Simulation summary

Q: What does rSCAN give for Hf3ZrC3P [Pmmm] (remark: doubtful: it includes the strain energy of another functional's geometry)?
A: The formation energy from the elements is -1.10 eV atom⁻¹.

Task: estimate the r2SCAN result for MgZn [Pm-3m] (at 5 GPa).
Answer: near-Fermi-level density of states (DOS, window half-width ≈ 0.2 eV) 0.280 states/eV per atom and average band velocity magnitude at E_F 13.07 10⁵ m/s

Q: What does PBE+U give for orthorhombic Cs2O18VW5 [No. 65]?
A: The atomic volume is 14.5 Å3/atom.

Task: estimate the PBE result for hexagonal SiSn [No. 186] (remark: doubtful: the gap is so narrow that the bands may be crossed or inverted).
Answer: computed bandgap energy 0.12 eV

Task: estimate the PBE result for orthorhombic CaCo2Ga3 [No. 63].
Answer: length of lattice vector a 9.724 Å, lattice parameter b 7.727 Å and c lattice constant 5.281 Å

Task: estimate the LDA result for monoclinic Ge5Se7Sn3Te [No. 6].
Answer: atomic volume 23.9 Å3/atom

Q: What does PBE give for ZrSi5N8 [Pm]?
A: The m_e* is 1.14 m₀.

Q: What does SevenNet-0 (machine-learned potential) give for rhombohedral INPb2 [No. 166] (remark: without LO-TO splitting)?
A: The highest-frequency Γ mode without LO–TO splitting is 255 cm^-1.

Q: What does PBEsol give for rhombohedral Al2AsP [No. 160]?
A: The harmonic mean of the directional hole effective masses is 0.278 m₀, the Hill shear modulus is 42.49 GPa, the Young's modulus (Voigt–Reuss–Hill average) is 108.1 GPa, the elastic modulus C11 is 144.2 GPa and the elastic modulus C12 is 51.21 GPa.

Task: estimate the GFN1-xTB (tight binding) result for CsCl-type nickel monosilicide.
Answer: atomic volume 13.0 Å3/atom
Experimentally, NiSi (Pnma) has a volume of 12.15 Å³/atom (diffraction).

Q: What does Stillinger-Weber (force field) give for tetragonal Cd2SSe [No. 115] (uniaxially strained by +2% along [100]) (remark: without LO-TO splitting)?
A: The highest-frequency Γ mode without LO–TO splitting is 366 cm^-1.

Q: What does LDA give for orthorhombic FeNi2Pt [No. 47] (under biaxial strain of +1.2% in the (001) plane)?
A: The atomic volume is 11.8 Å3/atom.